DFT results

Q: What does DFT-PBE give for Hf2TiN3 in No. 12 (+3.6% axial strain in the [001] direction)?
A: The lattice parameter along the a axis is 13.71 Å, the lattice constant b is 3.124 Å, the length of lattice vector c is 6.518 Å, the theoretical density is 10.94 g/cm³, the mean distance to the closest neighbouring atom is 2.191 Å and the minimum first-shell distance around Hf is 2.183 Å.

Task: estimate the SevenNet-l3i5 (machine-learned potential) result for BeCu4O6 in R-3m.
Answer: cell volume per atom 11.7 Å³/atom

Task: estimate the DFT-PBEsol result for cubic double perovskite Sr2MnMoO6 in Fm-3m.
Answer: near-Fermi-level density of states (DOS, window half-width ≈ 0.2 eV) 0.259 states/eV per atom, spin polarization near the Fermi level -56.92 % and highest spin magnetic moment among all atomic sites 1.698 μB
Measurements on Sr2MnMoO6 (P21/c) find an ordered moment of 4.17 μB (for Mn, 1.8 K, neutron powder diffraction).

Task: estimate the SevenNet-0 (machine-learned potential) result for Sn3Si2GeSe12 in No. 1.
Answer: isotropic shear modulus μ (Hill approximation) 8.10 GPa, Young's modulus E in the Hill approximation 21.14 GPa, VRH Poisson's ratio 0.305, v_L (polycrystal) 2.564 km/s, transverse sound velocity v_t of the polycrystalline aggregate 1.358 km/s and Debye temperature (elastic) 145.3 K

Task: estimate the DFT-PBE result for a 2D form of CuCl2 (uniaxial ΔL/L_0 = +1.5% along the in-plane direction orthogonal to a shortest lattice vector) (remark: doubtful).
Answer: E_vac − E_VBM 6.60 eV

Task: estimate the PBE+rVV10L result for Cd5HgS3Se3 in No. 156.
Answer: computed minimum vertical band gap 0.187 eV

Q: What does DFT-r2SCAN give for ZrO2 in P42/nmc?
A: The computed band-gap energy is 4.64 eV.
As measured, it has a band gap of 5.8 eV (tetragonal).

Task: estimate the DFT-r2SCAN result for Ca2ScNbO6 in No. 123 (remark: doubtful).
Answer: directional harmonic mean hole mass ⟨1/m_h*⟩⁻¹ 1.380 mₑ

Q: What does DFT-PBE give for FeMnF4 in No. 65?
A: The theoretical density is 3.987 g/cm³, the mean distance to the closest neighbouring atom is 2.058 Å, the lattice parameter along the a axis is 6.811 Å, the lattice constant b is 6.840 Å, the length of lattice vector c is 3.340 Å and the average Mn-site bond length (6 nearest neighbors) is 2.140 Å.

Q: What does GW (G0W0 from PBEsol) give for GeS in No. 63 (lattice fixed to that of GeSe)?
A: The computed minimum vertical band gap is 1.516 eV.
Experimentally, unstrained GeS (Pnma) has a smallest direct gap of 1.59 eV (single crystal, 295 K, photoreflectance).

Task: estimate the DFT (LDA) result for CsSrBr3 in No. 8 (lattice fixed to that of CsSrI3) (remark: doubtful: the cells may differ in a second way, such as a distortion that only some of them made, so their differences needn't come from the stated change).
Answer: electron effective mass m* 0.34 mₑ

Task: estimate the PET-OMat-S (machine-learned potential) result for WNbAl6 in No. 123.
Answer: isotropic shear modulus μ (Hill approximation) 77.94 GPa, Young's modulus E in the Hill approximation 195.0 GPa, single-crystal elastic constant C11 184.0 GPa, single-crystal elastic constant C12 122.2 GPa, single-crystal elastic constant C13 71.61 GPa and single-crystal elastic constant C33 280.9 GPa

Task: estimate the GFN1-xTB (tight binding) result for zinc blende CuCl (+0.75% biaxial strain parallel to (110)) (remark: without LO-TO splitting).
Answer: highest Γ-point phonon frequency 217 cm-1
In the lab, unstrained CuCl (F-43m) shows a highest zone-centre phonon of 173 cm⁻¹ (single crystal, 80 K, Raman).

Task: estimate the DFT-PBE result for a 2D form of TaS2 (strained -2% along both in-plane axes).
Answer: lowest ω_opt(Γ) (< 0 if imaginary) 227.0 cm-1

Q: What does MACE-MPA-0 (machine-learned potential) give for LiLaBi2O7 in No. 119?
A: The lowest ω_opt(Γ) (< 0 if imaginary) is 52.28 cm-1.

Task: estimate the GFN1-xTB (tight binding) result for a 2D form of PtSSe (strained +1% along both in-plane axes).
Answer: strain energy 1.702 meV/atom and average in-plane stress σ_2D (+ tensile, − compressive) 0.701 N/m

Task: estimate the DFT (LDA) result for a 2D form of HgGeTe2 (strained -1.2% along both in-plane axes) (remark: doubtful).
Answer: vacuum work function 5.24 eV

Task: estimate the MACE-MPA-0 (machine-learned potential) result for ZnGeO2 in Cmc21.
Answer: lowest ω_opt(Γ) (< 0 if imaginary) -135.3 cm-1

Q: What does DFT-PBEsol give for monoclinic NaOH in P21/m (+1.5% uniaxial strain along [010])?
A: The lattice parameter along the a axis is 3.403 Å, the lattice constant b is 3.430 Å, the length of lattice vector c is 5.669 Å, the theoretical density is 2.095 g/cm³, the mean distance to the closest neighbouring atom is 1.426 Å and the minimum first-shell distance around Na is 2.309 Å.
In experiments on unstrained NaOH (Cmcm), the density is 2.03 g/cm³.

Task: estimate the DFT-PBEsol result for ordered Ge0.5Si0.5O2 in No. 113.
Answer: lattice parameter along the a axis 4.305 Å, length of lattice vector c 5.581 Å, theoretical density 5.289 g/cm³, mean distance to the closest neighbouring atom 1.795 Å, minimum first-shell distance around O 1.779 Å and maximum distance from O to its first-shell neighbors 1.891 Å

Task: estimate the DFT-PBEsol result for hexagonal La2O2S (+2.4% biaxial strain parallel to (10-10)).
Answer: cell volume per atom 19.7 Å³/atom
As measured, unstrained La2O2S (P-3m1) has a volume of 19.70 Å³/atom (diffraction).

Q: What does PBE+D3(BJ) give for InAlAsSb in P3m1?
A: The E_f is -0.15 eV/atom.

Task: estimate the DFT (LDA) result for VC in Fm-3m (on the lattice of TaC).
Answer: near-Fermi-level density of states (DOS, window half-width ≈ 0.2 eV) 0.801 states/eV per atom, Fermi-surface average of v_F 3.558 10⁵ m/s and highest spin magnetic moment among all atomic sites 0.000 μB

Task: estimate the MACE-MPA-0 (machine-learned potential) result for Sc2GeSnO6 in R3.
Answer: cell volume per atom 12.8 Å³/atom

Q: What does DFT-PBE give for delta-Pd2Al3 in No. 164?
A: The out-of-plane (c-axis) ρλ product is 18.34 10⁻¹⁶ Ω m².

Q: What does DFT-PBE give for GdVO4 in No. 141 (+2% biaxial strain parallel to (001))?
A: The strain component in the direction normal to (001) is -1.005 %.

Task: estimate the DFT (LDA) result for NaAg2PS4 in No. 112 (remark: doubtful).
Answer: directional harmonic mean hole mass ⟨1/m_h*⟩⁻¹ 1.117 mₑ

Task: estimate the MACE-MPA-0 (machine-learned potential) result for Mn6Pt5Cu in No. 47 (-2.4% biaxial strain parallel to (010)).
Answer: cell volume per atom 14.6 Å³/atom

Task: estimate the DFT-PBE result for A15 Nb3Pt (-1% axial strain in the [110] direction).
Answer: near-Fermi-level density of states (DOS, window half-width ≈ 0.2 eV) 1.209 states/eV per atom

Q: What does DFT-r2SCAN give for NaCa in No. 123?
A: The near-Fermi-level density of states (DOS, window half-width ≈ 0.2 eV) is 0.718 states/eV per atom.

Task: estimate the DFT-PBEsol result for ordered W0.5Mo0.5O3 in No. 129.
Answer: lattice parameter along the a axis 5.302 Å, length of lattice vector c 7.936 Å, theoretical density 5.593 g/cm³, mean distance to the closest neighbouring atom 1.815 Å, minimum first-shell distance around O 1.731 Å and maximum distance from O to its first-shell neighbors 1.902 Å

Q: What does PBE+D3(BJ) give for InGa3N3As in No. 156?
A: The near-Fermi-level density of states (DOS, window half-width ≈ 0.2 eV) is 0.120 states/eV per atom.